Compound  Space group  Case  Theory  Remark  Result  experiment
Zr6CN5  No. 164  -  PET-OMat-S (machine-learned potential)  -  volume 12.3 A^3/atom  -
MgScTi  No. 156  -  PBEsol  -  θD from the mean sound velocity 389.9 K  -
AgInTe2O8  No. 12  biaxially strained by -1.5% in the (001) plane  r²SCAN  without LO-TO splitting  highest-frequency Γ mode without LO–TO splitting 846 cm-1  -
MgAg2SiS4  I-42m  at 1 GPa  r²SCAN  without LO-TO splitting  highest-frequency Γ mode without LO–TO splitting 512 cm-1  -
Cd5OSe4  No. 119  -  SevenNet-l3i5 (machine-learned potential)  -  bulk elastic modulus 51 GPa  -
Hf2TiGeO8  No. 35  -  r²SCAN  -  density 7.489 g cm⁻³; mean distance to the closest neighbouring atom 1.951 Å; unit-cell edge length a 6.603 Å; b 6.608 Å; unit cell dimension c 6.154 Å; average Ti-site bond length (6 nearest neighbors) 1.973 Å  -
Ti5ZnAl4  P4/mmm  -  rev-vdW-DF2  -  density of electronic states g(E) within roughly 0.2 eV on either side of the Fermi level 0.951 states/eV per atom  -
MgZnO2  No. 123  pressure: 15 GPa  PBEsol  -  computed smallest direct gap 3.545 eV  MgZnO2 (alloy, P63mc): band gap = 4.5 eV (film)
PbGe  No. 186  -  r²SCAN  -  density 7.286 g cm⁻³; mean distance to the closest neighbouring atom 2.739 Å; unit-cell edge length a 4.480 Å; unit cell dimension c 14.68 Å; average Pb-site bond length (4 nearest neighbors) 2.746 Å  -
Zr5CN4  P-6m2  on the lattice of Nb5CN4  r²SCAN  -  mean distance to the closest neighbouring atom 2.225 Å; average Zr-site bond length (6 nearest neighbors) 2.237 Å  -
Ca2YS3  P-3m1  -  AM05  -  ΔHf -2.20 eV per atom  -
BaRhSnGe2  No. 107  -  HSE06  -  lowest optical-branch frequency at the BZ center (negative for an imaginary mode) 84.26 cm-1  -
CaInFeF6  No. 149  -  BLYP  doubtful: it includes the strain energy of another functional's geometry  ΔHf -2.79 eV per atom  -
CdHg2Zn2Te5  I-4m2  -  HSE06  -  computed smallest direct gap 0.962 eV  -
CaPd2Ga3  P6/mmm  -  PBEsol  -  density 7.343 g cm⁻³; mean distance to the closest neighbouring atom 2.688 Å; unit-cell edge length a 5.363 Å; unit cell dimension c 4.195 Å; average Pd-site bond length (6 nearest neighbors) 2.607 Å  -
NiAg4  No. 87  -  PBEsol  -  volume 15.4 A^3/atom  -